Computed values

Formula	Symmetry	Case	Theory	Remark	Result	experiment
rutile germanium oxide	P4$_2$/mnm, no. 136	-	r²SCAN+rVV10	-	shear modulus G 150 GPa; Young's modulus (Y) 376 GPa	shear modulus = 150.8 GPa (rutile structure, 298 K, isotropic average), Young's modulus = 378 GPa (tetragonal, isotropic average)
In$_3$MgAs$_3$Te (02-21)	R3m, no. 160	-	r²SCAN+rVV10	may be polar	surface energy γ 0.76 J m-2	-
Hf$_3$CN (0001)	R3m, no. 160	-	DFT-r2SCAN	-	surface energy γ 2.26 J m-2	-
ZnGa2GeP4	I-42m	-	DFT-HSE06	-	calculated E$_g$^dir 2.16 eV; calculated band gap including spin-orbit coupling 2.03 eV	-
MnCoB2	P-1	-	DFT-r2SCAN	-	magnetization M 0.00 μB/atom	Co0.5Mn0.5B (alloy, Pnma): saturation moment per atom = 0.4245 μB (VSM)
Sc$_7$Pb$_2$N$_6$	P6$_3$/mmc, no. 194	NSP calculation	r²SCAN+rVV10	-	calculated VBM–CBM gap 0.00 eV	-
ScAl	P4mm	-	DFT-r2SCAN	-	ΔH$_f$ -0.42 eV per atom	-
Ga$_{10}$O$_{14}$S	C2/m, no. 12	-	DFT-r2SCAN	-	ΔH$_f$ -1.96 eV per atom	-
LuNiSn2	Pnma	-	DFT-r2SCAN	-	density ρ 9.38 g/cc; E$_{compound}$ − E$_{competing}$ phases -12 meV/atom; E$_{coh}$ per atom 4.38 eV per atom; DOS(E$_F$) 0.30 per eV per atom	-
NiSn2F6	Pa-3	-	r²SCAN+U	-	volume 17.2 Å³ per atom	-
CoHPO$_3$·H$_2$O	Pca2$_1$, no. 29	-	r²SCAN+U+rVV10	-	shear modulus G 27 GPa; Young's modulus (Y) 70 GPa	-
YDS (Y$_2$Si$_2$O$_7$)	P2$_1$/m, no. 11	-	DFT-r2SCAN	-	volume 12.8 Å³ per atom	volume = 12.79 Å³/atom (diffraction)
perovskite mercury titanate	R-3c, no. 167	-	DFT-HSE06	-	magnetization M 0.00 μB/atom	-
TaSb$_3$O$_8$	Pc, no. 7	-	DFT-r2SCAN	-	density ρ 6.99 g/cc; E$_{compound}$ − E$_{competing}$ phases -1 meV/atom; E$_{coh}$ per atom 5.12 eV per atom	-
zinc tetrafluoroberyllate (ZnBeF$_4$)	Cmcm, no. 63	-	DFT-r2SCAN	-	shear modulus G 33 GPa; Young's modulus (Y) 83 GPa	-
AgSr$_5$As$_3$	P6$_3$/mcm, no. 193	-	DFT-HSE06	-	volume 30.2 Å³ per atom	-